Calculated properties

[vdW-DF-C09] orthorhombic Au₅Al₃ intermetallic in Cmmm (remark: doubtful: it includes the strain energy of another functional's geometry): formation energy = -0.30 eV per atom
[PBEsol] Ag2Si3 in P63/mmc: bulk modulus = 86 GPa
[PBEsol] tetragonal cadmium hafnium fluoride (CdHfF₆) in P4/mmm, ε_biax = -1.5% in the (001) plane: volume = 19.1 Å³ per atom
[PET-OMat-S (machine-learned potential)] tetragonal V₄Mo₃ intermetallic in I4/mmm: volume = 14.4 Å³ per atom
[r2SCAN] La5TlSe4 in I4/m: density of states within about 0.2 eV of the Fermi level = 0.454 states/eV per atom
[PBEsol] tetragonal calcium carbide (CaC₂) in I4/mmm, at a pressure of 6 GPa: volume = 14.2 Å³ per atom; vs experiment: CaC2 (P-1) at ambient pressure: volume = 16.32 Å³/atom (diffraction)
[MS0] Ni9InSn2 in P4/mmm: magnetic moment = 0.28 μB per atom
[HSE06] Co5Al in P4/mmm: calculated band gap = 0.00 eV
[PET-OMat-S (machine-learned potential)] Zn2HgSe3 in P1: volume = 23.4 Å³ per atom
[r2SCAN] ordered In₀.₇₅Ga₀.₂₅Te, freestanding sheet, +0.75% uniaxial strain along the shortest lattice vector: electron effective mass = 0.20 electron masses
[r2SCAN+D3(BJ)] CdAl2SnO6 in P-3m1: lattice constant a = 3.155 Å, lattice constant c = 13.37 Å, density = 5.491 g/cm³, mean distance to the nearest neighbour = 1.905 Å, shortest distance from Al to its first shell of neighbours = 1.695 Å, longest distance from Al to its first shell of neighbours = 1.885 Å
[HSE06] orthorhombic TiNb₂Mo₉ intermetallic in Immm: calculated band gap = 0.00 eV
[LAK] thortveitite-type Sc₂Si₂O₇: calculated band gap = 4.99 eV
[B1WC] HfSSe in C2/m, at 3 GPa: calculated smallest direct gap = 1.275 eV
[PBE0] monoclinic lead scandium gold selenide (PbScAuSe₃) in P2₁/m: calculated band gap = 1.52 eV
[HSE06] tetragonal zirconium palladium indium arsenide (Zr₂Pd₂InAs) in I-42d: calculated smallest direct gap = 0.710 eV
[EAM (force field)] tetragonal FePt₃Co₁₂ intermetallic in P4/mmm: volume = 11.7 Å³ per atom
[MS2] CaB2Se4 in I4/m: hole mass (harmonic mean over directions) = 0.783 m_e
[r2SCAN+D3(BJ)] monoclinic C₂₆H₁₂Br₄GaS₁₄ in P2₁/m, ε_biax = -1.6% in the (001) plane: volume = 15.6 Å³ per atom; vs experiment: unstrained C26H12Br4GaS14 (P21/m): volume = 16.26 Å³/atom (298 K, diffraction)
[r2SCAN] orthorhombic strontium lead zinc antimonide (SrPbZnSb₂) in Cmc2₁: volume = 30.8 Å³ per atom
[TM] L21 Ru₂TiSi, [110] axis strained uniaxially by -0.5%: density of states within about 0.2 eV of the Fermi level = 0.021 states/eV per atom, energy relative to the unstrained cell = 0.454 meV/atom, uniaxial stress, positive in tension = -1.875 GPa
[r2SCAN] orthorhombic Cd₅Cu intermetallic in Cmmm, at a pressure of 8 GPa: density of states within about 0.2 eV of the Fermi level = 0.312 states/eV per atom
[AM05] C18H12N4 in P-1, at 0.5 GPa: calculated smallest direct gap = 1.440 eV
[PET-MAD-S 1.6 (machine-learned potential)] TaSSe, freestanding sheet: mean in-plane Young's modulus of the sheet = 77.21 N/m